First-principles data

DFT (PBE) predicts that a two-dimensional structure of Ge2PBr has a lattice constant a of 3.780 Å, a lattice constant b of 4.611 Å and a height between the outermost atoms of 8.652 Å.

DFT-LDA predicts that ordered GeTe0.5Se0.5 [Pmc21] has a hole mass (harmonic mean over directions) of 0.301 m_e.

PET-OMat-S (machine-learned potential) predicts that Mo2N [P63/mmc] has a volume of 12 Å³ per atom. In experiments on Mo2N (I41/amd), the volume is 11.76 Å³/atom (diffraction).

DFT (r2SCAN) predicts that neutral V_N in wurtzite BN (48-atom cell) has a mean outward shift of the defect site's first shell of neighbours of 0.023 Å and a largest shift of a host atom of 0.109 Å.

HSEsol gives Ca2SeO [P4/mmm] a theoretical band gap of 3.1 eV.

DFT-LDA predicts that TaNbAs2P2 [Cm] (remark: doubtful: it includes the strain energy of another functional's geometry) has an energy of mixing from NbAsP and TaAsP in the Cm structure of -1.576 meV/atom.

DFT (PBE) gives a (100) film of W3Mo2 (about 13 Å thick ({211} on the underlying cubic axes), with Nb for the outermost W) a theoretical band gap of 0.0 eV.

DFT (r2SCAN) gives neutral H_i in CrAuS2 [R-3m] (32-atom cell, from the pure elements) (remark: doubtful: it includes the strain energy of another functional's geometry) a formation energy of 1.0 eV.